Computed values

* gamma-Si3N4 (Fd-3m): HSE03 computed smallest direct gap 4.410 eV; vs experimental value: band gap = 4.85 eV (powder, soft X-ray emission and absorption)
* In4GaAlP6 (Pm, monoclinic), uniaxially strained by +3% along [100]: DFT (LDA) computed smallest direct gap 0.534 eV
* ordered In0.75Ga0.25P (P-43m, cubic), (001) in-plane biaxial strain of -3%: GW (G0W0 from PBEsol) computed band gap 1.41 eV; vs experimental value: In0.75Ga0.25P (P63mc): band gap = 1.6 eV (nanostructure, 10 K, photoluminescence assigned to band-to-band emission)
* SnGeO4 (Cmmm), +0.8% uniaxial strain along [100]: rigid-ion Morse (force field) (remark: without LO-TO splitting) highest zone-center phonon frequency 911 cm-1
* ordered Sn0.25Si0.75C (P3m1, trigonal), +2.25% biaxial strain parallel to (0001), zero out-of-plane strain: DFT-PBE energy relative to the unstrained cell 16.91 meV/atom, mean in-plane stress, positive in tension 9.718 GPa
* Pb2Pd3Ge (R-3m): DFT-PBE density 11.35 g/cm³, mean distance to the nearest neighbour 2.747 Å, lattice constant a 5.812 Å, lattice constant c 12.10 Å, mean distance from the Pb site to its 16 nearest neighbours 3.279 Å
* ordered Sc0.75Al0.25N (Pmmm, orthorhombic): DFT (LDA) lowest optical phonon at the zone centre (negative if imaginary) 130.3 cm⁻¹
* Hg4Sb (R-3m), at 1.5 GPa: DFT-PBEsol computed band gap 0.00 eV
* ordered W0.375Mo0.625N (Cm, monoclinic): vdW-DF-cx density of states within about 0.4 eV of the Fermi level 0.398 states/eV per atom
* NaRbNbSe2 (P3m1, trigonal): PET-OMat-S (machine-learned potential) elastic constant C44 3.41 GPa
* GeSi2O6 (C222, orthorhombic), at 9 GPa: DFT-PBEsol volume 13.8 Å³/atom
* In3Te4 (Fd-3m, cubic): DFT (LDA) formation energy -0.23 eV/atom
* Cs2SiP2 (Ibam, orthorhombic), uniaxially strained by -1% along [010]: HSE06@PBE computed smallest direct gap 2.344 eV
* NbV (Cmmm, orthorhombic), (010) in-plane biaxial strain of -1.2%: DFT-PBE lattice constant a 3.170 Å, lattice constant b 4.705 Å, lattice constant c 4.222 Å, density 7.587 g/cm³, mean distance to the nearest neighbour 2.640 Å, shortest distance from Nb to its first shell of neighbours 2.640 Å
* In5AlSb6 (P-4m2, tetragonal), at 6 GPa: DFT (r2SCAN) hole mass (harmonic mean over directions) 0.122 m_e
* gamma-trigermanium tetranitride (Fd-3m, cubic), uniaxially strained by -1% along [110]: hybrid DFT (HSE06) computed smallest direct gap 3.234 eV